| Compound | Space group | Case | Theory | Remark | Mean atomic volume [Å³ per atom] | experiment |
|---|---|---|---|---|---|---|
| Mg3Ca | P63/mmc, hexagonal | - | GGA-PBEsol | - | 26.3 | - |
| L12 TiPd3 | Pm-3m, cubic | - | SCAN | - | 14.6 | volume = 13.94 Å³/atom (diffraction) |
| Mo2CuAl | I4/mmm, tetragonal | - | MS-B86bl | - | 14.4 | - |
| GeS | P21/m | - | r²SCAN+D3(BJ) | - | 24.0 | GeS (Pnma): volume = 20.54 Å³/atom (diffraction) |
| BaRhAsO6 | P312, trigonal | - | GGA-PBEsol | - | 14.1 | - |
| CaNi3B | P4mm | - | HSE | - | 12.5 | - |
| MgCdSeTe | R3m, rhombohedral | 1 GPa | PET-OMat-S (machine-learned potential) | - | 30.9 | - |
| GeSn4C | Cm, monoclinic | - | HSE | - | 25.5 | - |
| BiGaO3 | Cm, monoclinic | 12 GPa | GGA-PBEsol | - | 11.6 | - |
| Al3SnCu2 | Fmm2 | - | GGA-PBEsol | - | 15.8 | - |
| K2CaPbO4 | P2/m, monoclinic | - | r²SCAN | - | 15.7 | - |
| Ga4Al3P7 | R3m, rhombohedral | - | PET-OMAD-S (machine-learned potential) | - | 20.3 | - |
| Sn2Si3 | Cm, monoclinic | - | GGA-PBEsol | - | 25.0 | - |
| RbRhS2 | P-3m1, trigonal | - | vdW-DF-cx | - | 21.1 | - |
| V2Ag3Zn | P4/mmm, tetragonal | - | r²SCAN | not the ground state; doubtful | 15.3 | - |
| Y2In3Ga3N8 | P3m1, trigonal | - | PET-OMat-S (machine-learned potential) | - | 15.0 | - |
| RbOsF6 | R-3 | - | SevenNet-0 (machine-learned potential) | - | 17.2 | - |
| Sn4PbS2Se3 | Imm2, orthorhombic | 3 GPa | PET-OMat-S (machine-learned potential) | - | 25.6 | - |
| SrLaAg2Ga2 | P-3m1, trigonal | uniaxial strain ∥ [11-20]: +2.4% | r²SCAN | - | 25.2 | - |
| Ca3YLu2Ir6 | Cmmm | - | r²SCAN | - | 19.3 | - |
| AgHg2InS4 | I-42m, tetragonal | - | DFT-LDA | - | 24.0 | - |
| Y6InSnC2 | Fm-3m | - | MACE-MPA-0 (machine-learned potential) | - | 23.5 | - |
| TiS3 | Cmcm, orthorhombic | +1.5% isotropic strain within the (010) plane | GFN1-xTB (tight binding) | doubtful: it relaxed to a cell whose proportions differ from the given one's by over 8% | 16.5 | unstrained TiS3 (P21/m): volume = 18.12 Å³/atom (293 K, diffraction) |
| Zr3Rh2In3 | P-62m, hexagonal | - | PET-OMAD-S (machine-learned potential) | - | 19.5 | - |
| LiNi | R-3m, rhombohedral | - | PET-OMat-S (machine-learned potential) | - | 12.7 | - |
| In3Ga2AsSb4 | R3m, rhombohedral | uniaxial strain ∥ [0001]: -1.5% | SOGGA | - | 30.3 | - |
| CsKSe | P42/mmc, tetragonal | - | r²SCAN | - | 44.7 | - |
| ZrPd3Au2 | Cmmm, orthorhombic | -2% isotropic strain within the (001) plane | EAM (force field) | - | 17.0 | - |
| Hg3Mg2Zn2Se7 | P1, triclinic | - | HSE | - | 26.6 | - |
| Al2BiAsTe4 | P2/m, monoclinic | - | DFT-LDA | - | 26.2 | - |
| SnHfO3 | R3m, rhombohedral | - | DFT-LDA | - | 13.8 | - |
| Sc2B2O4SeS | Cm, monoclinic | - | r²SCAN | - | 16.4 | - |